SevenNet-0 (machine-learned potential) predicts that Au2RuAg (I-4m2) (remark: doubtful: it relaxed to a cell whose proportions differ from the given one's by over 8%; without LO-TO splitting) has a highest optical phonon frequency at Γ of 177 1/cm. GGA-PBEsol gives Ga3BP4 (P-4m2) ((001) plane strained biaxially by +2.25%, remaining dimensions unchanged) (remark: without LO-TO splitting) a highest optical phonon frequency at Γ of 612 1/cm. AM05 predicts that CoAl3 (P4/mmm) (remark: without LO-TO splitting) has a highest optical phonon frequency at Γ of 325 1/cm. PET-OMat-S (machine-learned potential) gives InAu3Sc4 (R-3m) (under 1.5 GPa) (remark: without LO-TO splitting) a highest optical phonon frequency at Γ of 214 1/cm. CHGNet 0.3.0 (machine-learned potential) predicts that CoSr2O3 (Immm) (constrained to the Ca2CoO3 lattice) (remark: without LO-TO splitting) has a highest optical phonon frequency at Γ of 551 1/cm. r²SCAN gives ordered In0.875Al0.125As (R3m) (remark: without LO-TO splitting) a highest optical phonon frequency at Γ of 360 1/cm. GGA-PBEsol gives Nb2MgO6 (P2_1/c) (remark: without LO-TO splitting) a highest optical phonon frequency at Γ of 847 1/cm. Experiment gives Nb2MgO6 (Pbcn) a highest zone-centre phonon of 906.8 cm⁻¹ (powder, doped, Raman). r²SCAN predicts that Si4Ge3Sn (R3m) (remark: without LO-TO splitting) has a highest optical phonon frequency at Γ of 473 1/cm. vdW-DF3-opt1 gives GaInSSe (R3m) (remark: without LO-TO splitting) a highest optical phonon frequency at Γ of 298 1/cm. PET-OMat-S (machine-learned potential) predicts that Ti2RuSi2 (Immm) (+1.6% biaxial strain in the (001) plane, other dimensions held) (remark: without LO-TO splitting) has a highest optical phonon frequency at Γ of 452 1/cm. r²SCAN gives Rh9V2Hf (P-3m1) ((0001) in-plane biaxial strain of -0.8%) (remark: without LO-TO splitting) a highest optical phonon frequency at Γ of 276 1/cm. r²SCAN gives ordered K2Se0.5S2.5 (Cm) (remark: without LO-TO splitting) a highest optical phonon frequency at Γ of 456 1/cm. PET-OMAD-S (machine-learned potential) gives Ir2LaBaGe2 (P4mm) (remark: without LO-TO splitting) a highest optical phonon frequency at Γ of 226 1/cm. r²SCAN predicts that TaKO3 (R-3) (remark: without LO-TO splitting) has a highest optical phonon frequency at Γ of 791 1/cm. In the lab, TaKO3 (Pm-3m) shows a highest zone-centre phonon of 543 cm⁻¹ (powder, 300 K, infrared reflectivity). GGA-PBEsol gives γ-Si3N4 (Fd-3m) (+1% biaxial strain in the (111) plane) (remark: without LO-TO splitting) a highest optical phonon frequency at Γ of 931 1/cm. As measured, unstrained Si3N4 (beta, P63/m) has a highest zone-centre phonon of 1045 cm⁻¹ (ceramic, 300 K, micro-Raman). r²SCAN predicts that ZnCd2SeTe2 (I-4m2) (+2.4% shear deformation between [001] and [100]) (remark: without LO-TO splitting) has a highest optical phonon frequency at Γ of 185 1/cm. GGA-PBEsol predicts that AlInAu2S2Se2 (C2) (remark: without LO-TO splitting) has a highest optical phonon frequency at Γ of 452 1/cm. r²SCAN gives GdKTe2 (R-3m) (remark: without LO-TO splitting) a highest optical phonon frequency at Γ of 147 1/cm. MACE-MPA-0 (machine-learned potential) predicts that TaTi3O (Pm-3m) (remark: without LO-TO splitting) has a highest optical phonon frequency at Γ of 366 1/cm. PET-OMat-S+D3(BJ) (machine-learned potential) predicts that TeOF2 (P1) (remark: without LO-TO splitting) has a highest optical phonon frequency at Γ of 740 1/cm. rVV10 gives In2Ga2S3Se (R3m) (+1% biaxial strain in the (0001) plane) (remark: without LO-TO splitting) a highest optical phonon frequency at Γ of 293 1/cm. r²SCAN gives Al2Ga4N4SbP (Cm) ((100) in-plane biaxial strain of +3%) (remark: without LO-TO splitting) a highest optical phonon frequency at Γ of 599 1/cm. r²SCAN gives NiV4 (C2/m) ((001) in-plane biaxial strain of +1.5%) (remark: without LO-TO splitting) a highest optical phonon frequency at Γ of 297 1/cm. GGA-PBEsol predicts that Ag2PbS2 (P-3m1) (constrained to the BaAg2S2 lattice) (remark: without LO-TO splitting) has a highest optical phonon frequency at Γ of 226 1/cm. GGA-PBEsol gives Zn2SnSiN4 (I-4) (-1% biaxial strain in the (001) plane) (remark: without LO-TO splitting) a highest optical phonon frequency at Γ of 785 1/cm. PET-MAD-S 1.6+D3(BJ) (machine-learned potential) predicts that PF5 (P6_3/mmc) (under 0.5 GPa) (remark: without LO-TO splitting) has a highest optical phonon frequency at Γ of 997 1/cm. r²SCAN predicts that Cd2YAsO6 (R3) (constrained to the YCd2SbO6 lattice) (remark: without LO-TO splitting) has a highest optical phonon frequency at Γ of 652 1/cm. MACE-MPA-0 (machine-learned potential) gives antiperovskite Mn4N (under 12 GPa) (remark: without LO-TO splitting) a highest optical phonon frequency at Γ of 707 1/cm. MACE-MPA-0+D3(BJ) (machine-learned potential) predicts that NbAlBa2O6 (Fm-3m) (remark: without LO-TO splitting) has a highest optical phonon frequency at Γ of 751 1/cm. GGA-PBEsol predicts that ordered In0.75Ga0.25Se (Cmcm) (remark: without LO-TO splitting) has a highest optical phonon frequency at Γ of 250 1/cm. SevenNet-0 (machine-learned potential) predicts that SnLiAs (R-3m) (remark: without LO-TO splitting) has a highest optical phonon frequency at Γ of 293 1/cm. GGA-PBEsol predicts that ZrWV4 (F-43m) (remark: without LO-TO splitting) has a highest optical phonon frequency at Γ of 353 1/cm.